PET-OMat-S (machine-learned potential) predicts that VTaGe4 (Pmc2_1, #26) has a volume of 16.4 Å³/atom.
DFT-r2SCAN gives Mg3ZnTe4 (P-43m, #215) (remark: doubtful) a volume of 32.4 Å³/atom.
DFT-PBEsol gives CoPd2NiGe4 (Pm, #6) (ε_biax = +1% in the (001) plane) a volume of 14.5 Å³/atom.
DFT-PBEsol predicts that Hf3TaTi4Si8 (Pm, #6) has a volume of 15.4 Å³/atom.
MACE-MPA-0 (machine-learned potential) predicts that Mg2HfZrO6 (P4/mmm) has a volume of 13.8 Å³/atom.
DFT (LDA) predicts that BaCaF2Cl2 (P4mm) (-1.6% uniaxial strain along [001]) has a volume of 18.6 Å³/atom.
DFT-PBEsol predicts that In2SbAs (P-4m2, #115) (ε_biax = +1% in the (001) plane) has a volume of 31.3 Å³/atom.
PBE+D3(BJ) gives Ga2SeS (R3m, #160) (at 6 GPa) a volume of 20.4 Å³/atom.
DFT-PBEsol predicts that thortveitite-type indium germanate (uniaxially strained by -0.5% along [001]) has a volume of 13.0 Å³/atom. Experimentally, unstrained In2Ge2O7 (C2/m) has a volume of 12.73 Å³/atom (300 K, diffraction).
SevenNet-0 (machine-learned potential) gives zinc-blende GaAs (F-43m) (-1.5% biaxial strain in the (001) plane) a volume of 23.4 Å³/atom. In the lab, unstrained GaAs (F-43m) shows a volume of 22.59 Å³/atom (diffraction).
DFT-PBE predicts that CdZrCSe (P3m1, #156) (uniaxially strained by -2% along [0001]) has a volume of 22.8 Å³/atom.
PET-MAD-S 1.6 (machine-learned potential) gives In6GaAlN8 (Pm, #6) (at 3 GPa) a volume of 14.1 Å³/atom.
PET-MAD-S 1.6 (machine-learned potential) predicts that Cd4Be3SeTe6 (R3m) has a volume of 28.7 Å³/atom.
DFT-PBEsol gives Ge2ZrTiO6 (Pmm2, #25) a volume of 13.0 Å³/atom.
MACE-MPA-0 (machine-learned potential) predicts that Cr2Br5 (C2/c) has a volume of 27.9 Å³/atom.
r²SCAN+D4 gives CsCl-type MgAg a volume of 17.8 Å³/atom. Experimentally, it has a volume of 18.00 Å³/atom (diffraction).
AM05 gives NbNO (I4_1md, #109) a volume of 13.1 Å³/atom. Experimentally, NbNO (P21/c) has a volume of 10.65 Å³/atom (diffraction).
AM05 predicts that zinc silicon nitride (P3m1, #156) (at 3 GPa) has a volume of 10.3 Å³/atom.
PBE+U predicts that GdV6Ge4Si2 (P6/mmm) has a volume of 15.4 Å³/atom.
SevenNet-0 (machine-learned potential) gives In6P4AsSb (Cm, #8) a volume of 28.4 Å³/atom.
DFT-PBEsol predicts that GeSiO4 (P21) has a volume of 14.8 Å³/atom.
DFT-PBEsol predicts that GaAl3As3Sb (R3m, #160) has a volume of 24.4 Å³/atom.
rigid-ion Morse (force field) predicts that BaSrZr2O6 (Imm2, #44) has a volume of 14.5 Å³/atom.
PBE+U predicts that CdCrGeO5 (C2/c, #15) has a volume of 12.2 Å³/atom.
SevenNet-l3i5 (machine-learned potential) gives Hf2ZrWC4 (C2/m, #12) (ε_biax = -1.5% in the (100) plane) a volume of 11.9 Å³/atom.
WC gives Hg2SSe (P3m1, #156) a volume of 27.9 Å³/atom.
DFT-PBE predicts that rutile germanium oxide (ε_biax = +2% in the (100) plane) has a volume of 9.9 Å³/atom. Experimentally, unstrained GeO2 (P42/mnm) has a volume of 9.26 Å³/atom (diffraction).
DFT (LDA) gives B1 scandium mononitride a volume of 10.9 Å³/atom. In the lab, it shows a volume of 10.94 Å³/atom (diffraction).
PET-MAD-S 1.6 (machine-learned potential) predicts that Hf2CN (P4/mmm, #123) (ε_biax = -2.4% in the (001) plane) has a volume of 11.6 Å³/atom.
vdW-DF-C09 gives Ti2SSe3 (P-3m1, #164) (ordered P-3m1 structure with 25% unlike-atom pairs) a volume of 20.2 Å³/atom.
PET-OMat-S (machine-learned potential) gives Fe4Co (Fmmm, #69) a volume of 11.5 Å³/atom.
DFT-PBEsol gives NaGe2 (P-3m1, #164) a volume of 23.5 Å³/atom.